Calculated properties

Hf1 Mo1 S6 Sn1, 2D form
functional: DFT (r2SCAN)
ionisation energy: 5.9 eV

Ga2 In1 N3(100) surface (Cmc21), 5.0 Å thick film
functional: DFT (PBEsol)
ionisation energy: 6.0 eV

orthorhombic GeS (Pnma), sheet, 1 layer
functional: DFT (PBE)
ionisation energy: 4.9 eV
measured: GeS (orthorhombic (GeS-type, Pnma)): ionisation energy 5.7 eV (photoemission)

chalcostibite copper antimony disulphide(100) surface, 12.0 Å thick film
functional: hybrid DFT (HSE06)
ionisation energy: 5.6 eV
measured: CuSbS2 (Pnma): ionisation energy 4.98 eV (XPS)

As1 O6 Pb1 Sb1(11-20) surface (P312), 7.8 Å thick film
functional: vdW-DF
ionisation energy: 7.2 eV

S1 Se1 Zr1 (P3m1), 2D form, 1-layer slab
functional: DFT-LDA
remark: doubtful
ionisation energy: 6.0 eV

Sb4Se5S (Pmn21), sheet, 1 layer
functional: PBE+D3(BJ)
remark: doubtful
ionisation energy: 5.2 eV

Bi1 Sb1 Se1 Te2 (R3m), 2D form, 3-layer slab
functional: PBE+D3(BJ)
remark: doubtful
ionisation energy: 4.9 eV